* rhombohedral VSe2H in R3m, no. 160: vdW-DF3-opt1 electron effective mass m* 0.80 m₀
* monoclinic Y2NiF8 in C2/m, no. 12, (110) slab, film 11.0 angstroms in thickness: r2SCAN meta-GGA total magnetic moment per atom 0.18 μB per atom
* rhombohedral PdPt3Te8 in R-3, no. 148: MACE-MPA-0 (machine-learned potential) average volume per atom 25.2 Å^3/atom
* Mo2WPt6Ni3 in Cmmm: MACE-MPA-0 (machine-learned potential) enthalpy of formation -0.22 eV per atom
* tetragonal NaBGeO4 in I-4, no. 82, (100) slab, film 12.1 angstroms in thickness: HSEsol+SOC theoretical direct band gap 3.933 eV
* tetragonal Ta2NbIr in P4_2/mmc, no. 131, neutral Ta vacancy, 32-atom simulation cell: r2SCAN+SOC average DOS within approximately ±0.4 eV of the Fermi level 0.610 states/eV per atom
* triclinic HfZr3Fe4Cu2 in P1, no. 1: r2SCAN meta-GGA average DOS within approximately ±0.4 eV of the Fermi level 1.000 states/eV per atom, mixing energy relative to Zr2Fe2Cu and Hf2Fe2Cu in the C2/c structure 0.641 meV atom⁻¹
* CaMgSbI, Ag at the Ca position in a sheet, 1 out of 8: PBEsol+D3(BJ) (remark: doubtful) total spin moment ms of the cell 0.433 μ_B, largest atomic spin magnetic moment 0.032 μ_B
* orthorhombic Mn5Ge in Cmmm, no. 65, (100) slab, film 3.7 angstroms in thickness: DFT (PBEsol) (remark: doubtful) theoretical band-gap energy 0.00 eV
* orthorhombic AgCuF3 in Pnma, no. 62, (100) slab, film 11.1 angstroms in thickness: r2SCAN meta-GGA (remark: doubtful) total magnetic moment per atom 0.20 μB per atom
* RbEuS2O8 in C2/c: HISS (remark: doubtful) theoretical widest gap in the density of states around EF 4.475 eV
* hexagonal HfNi6Ge6 in P6/mmm, no. 191, (10-11) slab, film 11.4 angstroms in thickness: r2SCAN meta-GGA average DOS within approximately ±0.2 eV of the Fermi level 0.686 states/eV per atom
* monoclinic GdO2 in C2/m, no. 12: HISS theoretical band-gap energy 6.45 eV
* AgHg2AlSe4 in I-42m, (100) surface, 12.0 Å film: DFT (PBEsol) E_surf 0.33 J m⁻²
* In2Ga3As3Sb2 in Cm, Ge substituting for As (site 1 of 3), 1 in 9: HSE06 hybrid DFT theoretical HOMO-LUMO energy gap ΔEHL 0.000 eV, theoretical widest gap in the density of states around EF 0.251 eV
* orthorhombic SrCuCo2F8 in Cmmm, no. 65, (010) slab, film 10.8 angstroms in thickness: HSE06 hybrid DFT theoretical band-gap energy 2.03 eV
* orthorhombic barium cobaltate in Cmcm, no. 63: HISS largest atomic spin magnetic moment 2.177 μ_B [observed: BaCoO3 (hexagonal, chains of face-sharing CoO6 octahedra, P63/mmc): ordered moment 0.53 μB (for Co, neutron powder diffraction)]
* orthorhombic Hg3ZnSeTe3 in Pmm2, no. 25: r2SCAN meta-GGA theoretical band-gap energy 0.00 eV
* cubic Pd3In in Pm-3m, no. 221, Sc at the Pd position, 1 out of 24: SOGGA average DOS within approximately ±0.4 eV of the Fermi level 0.570 states/eV per atom
* orthorhombic TaW2Sn in Ama2, no. 40: MACE-MPA-0 (machine-learned potential) bulk modulus 280 GPa
* hexagonal MgCuSb in P6_3mc, no. 186: MS0 (remark: doubtful: it includes the strain energy of another functional's geometry) enthalpy of formation -0.26 eV per atom
* NiAs-type niobium(II) sulfide in P6_3/mmc, no. 194, (10-10) slab, film 8.5 angstroms in thickness: r2SCAN+D3(BJ)-ATM average DOS within approximately ±0.2 eV of the Fermi level 0.551 states/eV per atom
* monoclinic MgZn7SSe7 in Cm, no. 8, neutral Zn vacancy (site 4 of 5), 32-atom simulation cell: r2SCAN meta-GGA (remark: doubtful: the moment doesn't fit the electron count, so bands are partly filled on this k-mesh) total spin moment ms of the cell 1.111 μ_B, largest atomic spin magnetic moment 0.253 μ_B
* tetragonal MnRu4FeGa2 in P4/mmm, no. 123, Si at the Ga position (site 1 of 2), 1 out of 8: r2SCAN+rVV10 average DOS within approximately ±0.4 eV of the Fermi level 0.594 states/eV per atom, total spin moment ms of the cell 22.37 μ_B, largest atomic spin magnetic moment 3.132 μ_B